{"compound": "Al4B3As7", "space_group": "Imm2, no. 44", "method": "WC", "remark": "doubtful", "electron effective mass [m_e]": 0.29}
{"compound": "MnPtCu2", "space_group": "P4/mmm, no. 123", "system": "at 5 GPa", "method": "SevenNet-0 (machine-learned potential)", "volume per atom [Å3/atom]": 13}
{"compound": "Cu2MnSiS3Se", "space_group": "Cm, no. 8", "system": "at 7.5 GPa", "method": "WC", "net magnetization [μ_B/atom]": 0.6}
{"compound": "delafossite YCuO2", "space_group": "R-3m, no. 166", "system": "+3% biaxial strain in the (0001) plane", "method": "r2SCAN meta-GGA", "electron effective mass [m_e]": 0.68}
{"compound": "La2ScLuO6", "space_group": "Pm, no. 6", "method": "MACE-MPA-0 (machine-learned potential)", "bulk modulus B0 [GPa]": 85}
{"compound": "PbMg5Se6", "space_group": "C2/m", "method": "r2SCAN meta-GGA", "electron effective mass [m_e]": 0.41}
{"compound": "Ag2NiPbO4", "space_group": "P2/m, no. 10", "method": "CHGNet 0.3.0 (machine-learned potential)", "remark": "not the ground state", "Voigt–Reuss–Hill shear modulus [GPa]": 23.63, "VRH-averaged elastic modulus E [GPa]": 65.14, "ν_VRH": 0.379, "vL (polycrystal) [km s⁻¹]": 3.962, "polycrystalline transverse sound velocity [km s⁻¹]": 1.751, "θD from the mean sound velocity [K]": 240.2}
{"compound": "3R-CuInO2", "system": "+4.5% shear strain between [1-100] and [11-20]", "method": "r2SCAN meta-GGA", "electron effective mass [m_e]": 0.51}
{"compound": "NbRu2Al", "space_group": "Fm-3m, no. 225", "method": "RPA@r2SCAN", "heat of formation [eV atom⁻¹]": -0.7}
{"compound": "WAg", "space_group": "Pm-3m, no. 221", "system": "at 9 GPa", "method": "r2SCAN+SOC", "density of states within about 0.2 eV of the Fermi energy [states/eV per atom]": 1.133, "⟨vF⟩ [10⁵ m/s]": 3.766}
{"compound": "C4Br6", "space_group": "R-3m, no. 166", "system": "at 4.5 GPa", "method": "rVV10", "electron effective mass [m_e]": 0.81}
{"compound": "Co2B", "space_group": "I4/mcm", "system": "+1% uniaxial strain along [110]", "experimental value": "unstrained Co2B (I4/mcm): volume = 8.85 Å³/atom (diffraction)", "method": "PET-OMat-S (machine-learned potential)", "volume per atom [Å3/atom]": 9}
{"compound": "MgSc2HfO6", "space_group": "R-3, no. 148", "method": "vdW-DF3-opt2", "calculated bandgap energy [eV]": 4.7}
{"compound": "TiZr3S4Se4", "space_group": "P3m1", "method": "HSE06+D3", "lattice parameter along the a axis [angstrom]": 7.314, "cell length c [angstrom]": 6.111, "D_calc [g/cm^3]": 4.491, "⟨dNN⟩ [angstrom]": 2.527, "shortest S nearest-neighbour distance [angstrom]": 2.452, "longest S bond length in the first coordination shell [angstrom]": 2.540}
{"compound": "ScHfGa4", "space_group": "F-43m, no. 216", "method": "MN12-L", "density of states within about 0.2 eV of the Fermi energy [states/eV per atom]": 0.367}
{"compound": "GeHfO3", "space_group": "Pm-3m, no. 221", "system": "at 3 GPa", "method": "MS-PBEl", "remark": "doubtful", "hole effective mass mh* harmonically averaged over directions [m_e]": 1.583}